DFT results

| Compound | Space group | System | measured | Method | Remark | Result |
|---|---|---|---|---|---|---|
| TlSbF6 | R-3m | initialized in the R-3m phase | - | PET-MAD-S 1.6 (machine-learned potential) | - | GH 9.11 GPa; E_Hill 23.71 GPa; C11 40.71 GPa; C12 16.78 GPa; C13 7.66 GPa; C33 35.88 GPa |
| CaRuO4 | I41/a | - | - | SevenNet-0 (machine-learned potential) | not the ground state | wavenumber of the lowest-lying optical phonon at the Brillouin zone centre (negative if imaginary) 111.3 cm⁻¹ |
| C4H10Te | P1 | - | - | rVV10 | doubtful | hole effective mass (harmonic mean over directions) 3.647 m₀ |
| MgTiP2O8 | C2/m | - | - | PBEsol | - | cell volume per atom 11.1 Å³/atom |
| Cu2Si3 | P-3m1 | - | - | r2SCAN | - | ΔEf 0.32 eV per atom |
| Pt3Ir2Al | Cmmm | - | - | SevenNet-0 (machine-learned potential) | - | wavenumber of the lowest-lying optical phonon at the Brillouin zone centre (negative if imaginary) 22.36 cm⁻¹ |
| W2Si3Ge | Amm2 | uniaxial [100] strain of +2.4%, laterally clamped | - | LAK | - | density of electronic states g(E) within roughly 0.2 eV on either side of the Fermi level 0.075 states/eV per atom |
| Lu2InGaC2O2 | P3m1 | - | - | r2SCAN | - | cell volume per atom 14.1 Å³/atom |
| Hf2Al2C3 | C2/m | - | - | r2SCAN | - | density 8.432 g/cm^3; average nearest-neighbor distance 2.078 Å; a 10.81 Å; b lattice parameter 3.235 Å; lattice parameter c 5.288 Å; angle between the a and c axes of the conventional cell 107.8 degrees |
| Pt3S2Te2Se2 | - | sheet, -1% biaxial strain in its plane | - | r2SCAN | - | average nearest-neighbor distance 2.467 Å; thickness t measured between outermost atomic centres 3.353 Å; shortest Pt–neighbor distance in the first coordination shell 2.375 Å; maximum first-shell bond length around platinum 2.682 Å |
| Mn16SnGe | C2/m | under uniaxial strain of +1.2% in the [010] direction | - | PBEsol | - | cell volume per atom 11.1 Å³/atom |
| NiAl | R-3m | - | NiAl (Pm-3m): bulk modulus 158 GPa | r2SCAN | - | bulk elastic modulus 160 GPa |
| MnCo4Pt | P2/m | - | - | PBEsol | - | cell volume per atom 11.7 Å³/atom |
| TaTiMn4B2 | Amm2 | under uniaxial strain of +0.8% in the [100] direction | - | CHGNet 0.3.0 (machine-learned potential) | doubtful: it relaxed to a cell whose proportions differ from the given one's by over 8% | cell volume per atom 10.8 Å³/atom |
| C16H6S6 | C2/c | at 2 GPa | - | r²SCAN+D4 | - | calculated smallest valence-to-conduction band gap at the same k-point 1.718 eV |
| PdIn | Pm-3m | (110) biaxial strain, ε = +3.6% | unstrained PdIn (B2, Pm-3m): band gap 0 eV (a metal, no gap) | HSE06 | - | calculated band-gap energy 0.00 eV |
| MgZnO2 | C2/m | - | - | r2SCAN | - | hole effective mass (harmonic mean over directions) 1.066 m₀ |
| AgCu3Zn4 | P4/mmm | under uniaxial strain of +0.75% in the [001] direction | - | r2SCAN | doubtful: the k-mesh, or the interpolation on it, may be too coarse | energy relative to the unstrained structure 0.161 meV atom⁻¹; tension-positive uniaxial stress 0.396 GPa |
| VPt7 | Fm-3m | - | - | LDA | doubtful: it includes the strain energy of another functional's geometry | ΔEf -0.17 eV per atom |
| YHgPb | P63mc | - | - | MACE-MPA-0 (machine-learned potential) | doubtful: it relaxed to a cell whose proportions differ from the given one's by over 8% | wavenumber of the lowest-lying optical phonon at the Brillouin zone centre (negative if imaginary) 31.00 cm⁻¹ |
| MnSiN2 | P63/mmc | - | MnSiN2 (Pna21): band gap 3.5 eV (powder, diffuse reflectance) | r²SCAN+SOC | not the ground state | calculated band-gap energy 0.00 eV |
| C10H6Te2 | P-1 | at 0.5 GPa | - | LDA | - | calculated band-gap energy 1.87 eV |
| Y2AuIr | Fm-3m | - | - | rev-vdW-DF2 | - | cell volume per atom 21.2 Å³/atom |
| Pt2AgIn4 | R-3m | - | - | HSE06 | without LO-TO splitting | highest-frequency Γ mode without LO–TO splitting 157 cm⁻¹ |